First-principles data

La2ScSn2 (space group Immm); mBEEF; volume 30.2 Å³ per atom
LaPt2Sn (space group R-3m); DFT-r2SCAN; volume 22.7 Å³ per atom
ZrO2 (space group Pca21), -1% biaxial strain in the (010) plane; PET-OMat-S (machine-learned potential); volume 11.4 Å³ per atom [observed: unstrained ZrO2 (Pca21): volume = 11.28 Å³/atom (diffraction)]
TiPdGe (space group P-62m); HSEsol; volume 15.0 Å³ per atom [observed: volume = 15.52 Å³/atom (293 K, diffraction)]
GeSn2C3 (space group P3m1); MACE-MPA-0 (machine-learned potential); volume 14.8 Å³ per atom
Ba2TaSnO6 (space group P4/mmm), +0.75% uniaxial strain parallel to [110]; MACE-MPA-0 (machine-learned potential); volume 15.1 Å³ per atom
Mg2LaBiO6 (space group R-3); DFT-r2SCAN; volume 13.8 Å³ per atom
RbSe (space group P-6m2); PET-MAD-S 1.6 (machine-learned potential); volume 38.8 Å³ per atom
CaLaAuCu (space group P3m1); DFT-HSE06; volume 27.4 Å³ per atom
Ti3Se2S4 (space group C2/m); r2SCAN+D3(BJ); volume 20.1 Å³ per atom
AgAuAl2O4 (space group P-6m2), pressurized to 2.5 GPa; DFT (LDA); volume 10.6 Å³ per atom
CaZrPbO5 (space group P-1), +1.2% uniaxial strain along [100]; r2SCAN+rVV10; volume 14.1 Å³ per atom
ordered Ge0.125Si0.875 (space group Pmm2); DFT-r2SCAN; volume 20.4 Å³ per atom
A15 Mo3Ir; HSEsol; volume 14.8 Å³ per atom
KAgTl2O2 (space group Cm); MACE-MPA-0 (machine-learned potential); volume 23.6 Å³ per atom
Ge3S3SeTe2 (space group P31m); r2SCAN+D3(BJ)-ATM; volume 23.5 Å³ per atom
LuGa3Al2P6 (space group P3m1); DFT-r2SCAN; volume 21.7 Å³ per atom
MgCa2F6 (space group P-31m); DFT-r2SCAN; volume 13.4 Å³ per atom
Zn3TeS2 (space group I212121); DFT-HSE06; volume 20.5 Å³ per atom
Mg4IrCu (space group I422), at 10 GPa; vdW-DF-cx; volume 16.3 Å³ per atom
KHI2 (space group C2/c); rVV10; volume 37.2 Å³ per atom
In4N2AsSb (space group Pmm2); BEEF-vdW; volume 23.9 Å³ per atom
HfTi2AlC4 (space group Pmmm); DFT-PBEsol; volume 10.5 Å³ per atom
ordered Hf0.25Zr0.75N (space group Pm-3m); DFT-r2SCAN; volume 11.9 Å³ per atom
Pt2CuAl6 (space group P-3m1); DFT-HSE06; volume 16.8 Å³ per atom
lithium peroxide (space group P-6m2); DFT-HSE06; volume 8.2 Å³ per atom [observed: LiO (P63/mmc): volume = 8.37 Å³/atom (diffraction)]
PZT 50/50 (space group Cm), (010) in-plane biaxial strain of -4.5%; DFT-HSE06; volume 13.0 Å³ per atom
B2Cl3I3 (space group P-6), at 1 GPa; DFT (LDA); volume 28.2 Å³ per atom
Y2ScRh3 (space group P4/mmm); r2SCAN+SOC; volume 18.8 Å³ per atom
SnZrICl5 (space group P1); DFT-PBEsol; volume 30.0 Å³ per atom
In2GaP2Sb (space group P3m1); vdW-DF-cx; volume 27.3 Å³ per atom
Cd4SnSe5 (space group I4/mmm), -2% uniaxial strain parallel to [110]; PET-MAD-S 1.6 (machine-learned potential); volume 23.5 Å³ per atom